C6H6 (Pbca)
functional: MN12-SX
calculated energy gap: 5.22 eV
measured: band gap = 8.0 eV (upper end of the quoted range of measured gaps)